DFT results

According to r²SCAN, cubic Al7Mo (Pm-3, #200) has a density of states within about 0.4 eV of the Fermi level of 0.289 states/eV per atom.
At the GGA-PBEsol level, HfPtBi (I4mm) shows a density of states within about 0.4 eV of the Fermi level of 0.483 states/eV per atom.
According to r²SCAN, a Bi-on-Mo substitution (BiMo) in a sheet of ordered W0.5Mo0.5Te2 (1 in 6) has a density of states within about 0.4 eV of the Fermi level of 0.290 states/eV per atom.
At the GGA-PBE level, hexagonal ZrCo6Ge6 (P6/mmm, #191) shows a density of states within about 0.4 eV of the Fermi level of 0.763 states/eV per atom.
At the optB88-vdW level, I substituting for Se (next to 3 Mo) in TaMoSe4 (P-6m2) (1 in 16) (remark: doubtful: the average over energy may be far from the value at the Fermi level itself, and can even change the other way) shows a density of states within about 0.4 eV of the Fermi level of 0.428 states/eV per atom.
At the TPSS level, a Cr-on-W substitution (CrW) (next to 4 Mo and 4 W) in rhombohedral W3Mo4 (R3m, #160) (1 in 12) shows a density of states within about 0.4 eV of the Fermi level of 0.574 states/eV per atom.
According to r²SCAN, monoclinic ordered Ta0.25Nb0.75Se2 (P2/m, #10) has a density of states within about 0.4 eV of the Fermi level of 0.611 states/eV per atom.
According to LDA, orthorhombic Si4CGe3 (Amm2, #38) (remark: doubtful: the average over energy may be far from the value at the Fermi level itself, and can even change the other way) has a density of states within about 0.4 eV of the Fermi level of 0.135 states/eV per atom.
At the AM05 level, rhombohedral Hf6NbN7 (R-3m, #166) shows a density of states within about 0.4 eV of the Fermi level of 0.309 states/eV per atom.
At the GGA-PBEsol level, tetragonal VTaO4 (I41md, #109) shows a density of states within about 0.4 eV of the Fermi level of 0.353 states/eV per atom, a spin polarisation near the Fermi level of 92.46 % and a largest spin moment on one atom of 1.734 μB.
At the GGA-PBEsol level, a Cr-on-Sn substitution (CrSn) in tetragonal Ba2RuSnO6 (P4/mmm, #123) (1 in 4) shows a density of states within about 0.4 eV of the Fermi level of 0.432 states/eV per atom, a spin polarisation near the Fermi level of 18.52 % and a largest spin moment on one atom of 1.797 μB.
According to r²SCAN, a Br-on-S substitution (BrS) in pyrite-type copper disulfide (1 in 16) has a density of states within about 0.4 eV of the Fermi level of 0.463 states/eV per atom.
At the AM05 level, orthorhombic ordered WHf0.5Ti0.5O4 (Pmmm, #47) shows a density of states within about 0.4 eV of the Fermi level of 0.466 states/eV per atom.
According to LDA, a Mg-on-Li substitution (MgLi) in hexagonal LiHg3 (P63/mmc, #194) (under +1.2% of biaxial strain in the (0001) plane, 16.7% Mg) has a density of states within about 0.4 eV of the Fermi level of 0.252 states/eV per atom.
According to GGA-PBE, cubic Cd3PbSe4 (Pm-3m, #221) has a density of states within about 0.4 eV of the Fermi level of 0.160 states/eV per atom, a shear modulus (Hill average) of 25.97 GPa, a Young's modulus (Hill average) of 67.34 GPa, a Poisson's ratio (Hill average) of 0.296, a longitudinal speed of sound in a polycrystal of 3.562 km/s and a transverse speed of sound in a polycrystal of 1.916 km/s.
At the LDA level, a neutral Al antisite on the Nb site (AlNb) in tetragonal AlNbCo6 (P4/mmm, #123) (32-atom cell) shows a density of states within about 0.4 eV of the Fermi level of 1.426 states/eV per atom, a spin polarisation near the Fermi level of -16.49 % and a largest spin moment on one atom of 0.622 μB.
At the r²SCAN level, monoclinic Hf6NbVN8 (P2/m, #10) shows a density of states within about 0.4 eV of the Fermi level of 0.299 states/eV per atom, a spin polarisation near the Fermi level of 2.05 % and a largest spin moment on one atom of 1.947 μB.
At the GGA-PBEsol level, a Pb-on-In substitution (PbIn) (next to 4 Sb) in monoclinic In2Ga4AsSb5 (Pm, #6) (1 in 4) shows a density of states within about 0.4 eV of the Fermi level of 0.142 states/eV per atom.
According to optB88-vdW, alpha-cobalt (P63/mmc, #194) has a density of states within about 0.4 eV of the Fermi level of 1.025 states/eV per atom, a spin polarisation near the Fermi level of -38.31 % and a largest spin moment on one atom of 1.545 μB. Measurements on it find an ordered moment of 1.71 μB (powder, for Co).
According to r²SCAN, a F-on-O substitution (FO) (4-fold site) in tetragonal Sr2ZrRuO6 (I4/m, #87) (8.33% F) has a density of states within about 0.4 eV of the Fermi level of 0.209 states/eV per atom, a spin polarisation near the Fermi level of -91.43 %, a net spin moment of the cell of 3.001 μB and a largest spin moment on one atom of 1.304 μB.
At the GGA-PBEsol level, fluorite-type PtGa2 (Fm-3m, #225) (remark: doubtful) shows a density of states within about 0.4 eV of the Fermi level of 0.355 states/eV per atom.
At the TPSS level, an Au-on-Pd substitution (AuPd) (11-fold site) in trigonal Pd6GeSi2 (P31m, #157) (1 in 18) shows a density of states within about 0.4 eV of the Fermi level of 0.176 states/eV per atom.
According to LDA, hexagonal SnWS2Se2 (P-6m2, #187) has a density of states within about 0.4 eV of the Fermi level of 0.350 states/eV per atom.
At the LDA level, a neutral Te-on-Au antisite in Cd2SbAuTe5 (P3m1) (36-atom cell) shows a density of states within about 0.4 eV of the Fermi level of 0.416 states/eV per atom.
According to revPBE, the neutral Si self-interstitial (Si_i) in hexagonal TaSiC2 (P63mc, #186) (32-atom cell) has a density of states within about 0.4 eV of the Fermi level of 0.338 states/eV per atom.
At the optB88-vdW level, a neutral Ta vacancy in TaWS2Se2 (P3m1) (24-atom cell) shows a density of states within about 0.4 eV of the Fermi level of 0.259 states/eV per atom.
At the GGA-PBEsol level, a neutral Si vacancy (VSi) in trigonal WSiC2 (P3m1, #156) (36-atom cell) shows a density of states within about 0.4 eV of the Fermi level of 0.329 states/eV per atom.
At the GGA-PBE level, a Sc-on-Lu substitution (ScLu) in cubic LuIn3 (Pm-3m, #221) (1 in 8) (remark: doubtful) shows a density of states within about 0.4 eV of the Fermi level of 0.366 states/eV per atom.
According to WC, a Pb-on-In substitution (PbIn) in Heusler LuAu2In (1 in 8) has a density of states within about 0.4 eV of the Fermi level of 0.366 states/eV per atom.
At the GGA-PBE level, monoclinic TiPtSi2 (Pm, #6) shows a density of states within about 0.4 eV of the Fermi level of 0.586 states/eV per atom.
At the PW91 level, hexagonal Cu3Sn (P63/mmc, #194) shows a density of states within about 0.4 eV of the Fermi level of 0.256 states/eV per atom.
According to GGA-PBE, Cd substituting for Sc (site 3 of 3) in YSc5N6 (P-3m1) (1 in 15) (remark: doubtful) has a density of states within about 0.4 eV of the Fermi level of 0.129 states/eV per atom.